{"compound": "cubic AlAs", "system": "(001)-plane biaxial strain: +1%, cell clamped out of plane", "expt.": "unstrained AlAs (zincblende, F-43m): smallest direct gap = 3.14 eV (300 K, transmission)", "method": "HSE06@PBE", "calculated Eg (direct) [eV]": 2.333}
{"compound": "Ruddlesden-Popper PbBa2O4", "system": "+1.8% shear, axes [001] and [110]", "method": "HSE06@PBE", "calculated Eg (direct) [eV]": 2.840}
{"compound": "rhombohedral Pb2SeTe", "space_group": "R-3m", "expt.": "PbSe0.5Te0.5 (alloy, Fm-3m): band gap = 0.3 eV (300 K, optical gap)", "method": "r2SCAN meta-GGA", "calculated Eg (direct) [eV]": 0.933}
{"compound": "orthorhombic HfSn3F10", "space_group": "Pmmm", "method": "PBE0@PBE", "calculated Eg (direct) [eV]": 4.201}